[rVV10] Pb2MnI6 (space group P-31m) (remark: doubtful): hole mass (harmonic mean over directions) = 0.878 m_e
[PBEsol] MoCo2 (space group Cmcm), at 20 GPa (remark: without LO-TO splitting): top optical phonon = 336 cm⁻¹
[HSE06] Zn4Si (space group Im-3m), lattice parameters set to Au4Si values: density of states within about 0.2 eV of the Fermi level = 0.285 states/eV per atom
[HSE06] Cd3Zn4O7 (space group R3m): volume = 13.7 Å³ per atom
[r2SCAN] Si6GeSn5 (space group P3m1): energy of formation = 0.15 eV per atom
[PBEsol] Rb2Cs2HgP2 (space group R-3m): elastic constant C13 = 6.17 GPa, elastic constant C33 = 35.27 GPa, elastic constant C44 = 5.21 GPa, Poisson's ratio (Hill average) = 0.293, longitudinal speed of sound in a polycrystal = 2.440 km/s, transverse speed of sound in a polycrystal = 1.320 km/s
[r2SCAN] AlGa2AsO7 (space group Cm): lowest optical phonon at the zone centre (negative if imaginary) = 37.79 cm⁻¹, mean electronic relative permittivity = 3.283, long-wavelength refractive index (mean over directions) = 1.812
[PBEsol+DMFT] Heusler MnCo2Sn, +3% axial strain along [110] at fixed cross-section: largest lasting moment of a d shell in the paramagnet = 3.605 μB, largest instantaneous moment of a d shell = 3.746 μB
[LDA] Ta2GaC MAX phase (space group P63/mmc): density of states within about 0.2 eV of the Fermi level = 0.390 states/eV per atom
[PET-OMAD-S (machine-learned potential)] TaPd6Sb (space group P4/mmm): energy of formation = -0.44 eV per atom
[HSE06] Y2ZrO3 (space group I4/mmm) (remark: without LO-TO splitting): top optical phonon = 475 cm⁻¹
[PBEsol] ScAuGe (space group F-43m), [111] axis strained uniaxially by +0.8%: energy relative to the unstrained cell = 0.566 meV/atom, uniaxial stress, positive in tension = 1.217 GPa
[r2SCAN] lead bismuth oxyiodide (space group I4mm): median energy of the optical transitions = 5.564 eV
[LDA] Sc3NiCu2 (space group P4/mmm): density of states within about 0.2 eV of the Fermi level = 0.760 states/eV per atom
[HSE06] AsTaO4 (space group Cm): mean distance from the As site to its 4 nearest neighbours = 1.946 Å
[PBEsol] BaBO3 (space group P1): volume = 15.5 Å³ per atom
[HSE06] Mn2InSbO6 (space group R3), on the lattice of Mg2InSbO6: computed band gap = 1.64 eV
[SCAN+rVV10] L12 NbRu3: volume = 14.3 Å³ per atom
[HISS] MgHf2Rh (space group P4mm), external pressure of 6 GPa: lowest optical phonon at the zone centre (negative if imaginary) = 127.8 cm⁻¹
[r2SCAN] CuGaSTe (space group I212121): density = 5.348 g/cm³, mean distance to the nearest neighbour = 2.397 Å, lattice constant a = 5.654 Å, lattice constant b = 5.713 Å, lattice constant c = 11.26 Å, mean distance from the Ga site to its 4 nearest neighbours = 2.474 Å
[PBEsol] EuCuCoP2 (space group I-4m2): volume = 14.4 Å³ per atom
[MS-B86bl] Rb2NaAsBr2Cl4 (space group I4/mmm) (remark: doubtful): hole mass (harmonic mean over directions) = 2.704 m_e
[r2SCAN] ordered PbS0.25Se0.75 (space group P4/mmm): shear modulus (Hill average) = 30.01 GPa, Young's modulus (Hill average) = 75.72 GPa, elastic constant C11 = 92.19 GPa, elastic constant C12 = 54.59 GPa, elastic constant C13 = 14.12 GPa
[r2SCAN] Ge2C (space group I-4m2): lattice constant a = 3.479 Å, lattice constant c = 14.93 Å, density = 5.782 g/cm³, mean distance to the nearest neighbour = 2.097 Å, mean distance from Ge to its 2 nearest neighbours = 2.124 Å
[PBEsol] In3BAsSb3 (space group Pm): volume = 28.4 Å³ per atom
[HSE06] Sc3BSn (space group Pm-3m): computed band gap = 0.00 eV
[PET-OMat-S (machine-learned potential)] MgCd2STe2 (space group C2) (remark: doubtful): bulk modulus = 44 GPa
[G0W0+BSE] NaLiAu2F8 (space group C2/m), +3.6% (001) biaxial strain, out-of-plane dimension fixed: binding energy of the lowest direct exciton = 4.862 eV
[r2SCAN+D3(BJ)] Ta2Se (space group P4/nmm), ε_biax = +3% in the (001) plane: volume = 19.5 Å³ per atom [experiment: unstrained Ta2Se (P4/nmm): volume 18.67 Å³/atom (diffraction)]
[PET-MAD-S 1.6 (machine-learned potential)] Hf2TiRu3Al6 (space group Imm2): energy of formation = -0.58 eV per atom
[WC] CoCN2 (space group R-3m) (remark: doubtful: it includes the strain energy of another functional's geometry): energy of formation = 0.18 eV per atom
[PBEsol+U] 3R-LaCuO2, +2.4% (0001) biaxial strain, out-of-plane dimension fixed: lowest optical phonon at the zone centre (negative if imaginary) = 109.7 cm⁻¹